Computed values

| Formula | Symmetry | System | experiment | Functional | Result |
|---|---|---|---|---|---|
| Rb2CrV4O13 | C2 | - | - | PBE+U | lattice constant a 11.21 Å; lattice constant b 11.48 Å; lattice constant c 7.929 Å; β of the conventional cell 135.0 ° |
| monoclinic C20H12F2N4O4 | C2/c | - | a = 10.8, b = 9.616, c = 17.421 Å (single crystal, 293 K, single-crystal diffraction, on the paper's own axes) | rVV10 | lattice constant a 10.23 Å; lattice constant b 9.594 Å; lattice constant c 17.19 Å; density 1.634 g/cm³; mean distance to the nearest neighbour 1.187 Å; β of the conventional cell 98.78 ° |
| tetragonal MoFeIr2 | P4/mmm | -2.4% [001] uniaxial strain | - | DFT-r2SCAN | lattice constant a 3.808 Å; lattice constant c 3.683 Å; density 16.67 g/cm³; mean distance to the nearest neighbour 2.649 Å; shortest distance from Mo to its first shell of neighbours 2.649 Å; longest distance from Mo to its first shell of neighbours 2.693 Å |
| orthorhombic TiNiPt2AlGa | Pmm2 | Pmm2 ordering, 0% unlike pairs | - | DFT-r2SCAN | lattice constant a 3.871 Å; lattice constant b 3.915 Å; lattice constant c 22.46 Å; density 11.58 g/cm³; mean distance to the nearest neighbour 2.570 Å |
| VTl2F4 | I4/mmm | - | - | DFT-r2SCAN | lattice constant a 4.138 Å; lattice constant c 13.95 Å; density 7.448 g/cm³; mean distance to the nearest neighbour 2.277 Å; shortest distance from V to its first shell of neighbours 2.069 Å; longest distance from V to its first shell of neighbours 2.070 Å |
| triclinic C12H4I4O2S4 | P-1 | at a pressure of 4.5 GPa | C12H4I4O2S4 (P-1): a = 7.1, b = 7.729, c = 9.751 Å (single crystal, 300 K, synchrotron single-crystal X-ray diffraction, on the paper's own axes) | r2SCAN+D3(BJ) | lattice constant a 6.511 Å; lattice constant b 6.909 Å; lattice constant c 9.352 Å; density 3.693 g/cm³; mean distance to the nearest neighbour 1.421 Å; shortest distance from H to its first shell of neighbours 1.076 Å |
| trigonal IrAgCu2Al4 | P3m1 | +1.6% [0001] uniaxial strain | - | DFT-r2SCAN | lattice constant a 4.183 Å; lattice constant c 7.969 Å; density 7.360 g/cm³; mean distance to the nearest neighbour 2.539 Å; shortest distance from Cu to its first shell of neighbours 2.504 Å; longest distance from Cu to its first shell of neighbours 3.267 Å |
| B2 NiTi | Pm-3m | at 16 GPa | NiTi (β, Pm-3m) at ambient pressure: density = 6.5 g/cm³; NiTi (A2, Pm-3m) at ambient pressure: a = 3.01 Å (probably ordered as B2 type) | DFT-r2SCAN | lattice constant a 2.912 Å; density 7.165 g/cm³; mean distance to the nearest neighbour 2.522 Å; shortest distance from Ti to its first shell of neighbours 2.522 Å; longest distance from Ti to its first shell of neighbours 2.522 Å; change in volume -7.544 % |